Computed values

According to r2SCAN+rVV10, HgGeSe (P3m1) has a volume of 25 Å³/atom.
At the DFT (PBEsol) level, BaAgNaSe₂ (Cmme) shows a volume of 26 Å³/atom.
According to DFT (PBEsol), SrNb2S6 (P-31m) has a volume of 24 Å³/atom.
According to DFT (PBEsol), Y2Ni3MnGe4 (P-4m2) (-1.6% biaxial strain in the (001) plane) has a volume of 15 Å³/atom.
At the DFT (r2SCAN) level, Sr₄Hf₃O₁₀ (I4/mmm) ((110)-plane biaxial strain: +1%) shows a volume of 15 Å³/atom.
According to DFT (r2SCAN), Pb₃Hg₂Se₂Te₃ (Immm) has a volume of 30 Å³/atom.
At the DFT-LDA level, BaSrLiRuO₆ (F4̄3m) shows a volume of 12 Å³/atom.
At the DFT (PBEsol) level, Li2RaGeSe4 (I-42m) shows a volume of 26 Å³/atom.
According to DFT (PBEsol), V₆GaIr (Pm3̄) has a volume of 13 Å³/atom.
According to DFT-LDA, InTe (Fm-3m) (-1% uniaxial strain along [110]) has a volume of 28 Å³/atom. Measurements on unstrained InTe (Fm-3m) find a volume of 29.22 Å³/atom (diffraction).
According to DFT (r2SCAN), LaLuCu₂O₅ (Cm) (uniaxial strain ∥ [010]: +1.2%) has a volume of 13 Å³/atom.
At the DFT (PBEsol) level, TiCuB (P3̄m1) ((0001)-plane biaxial strain: -1.5%) shows a volume of 11 Å³/atom.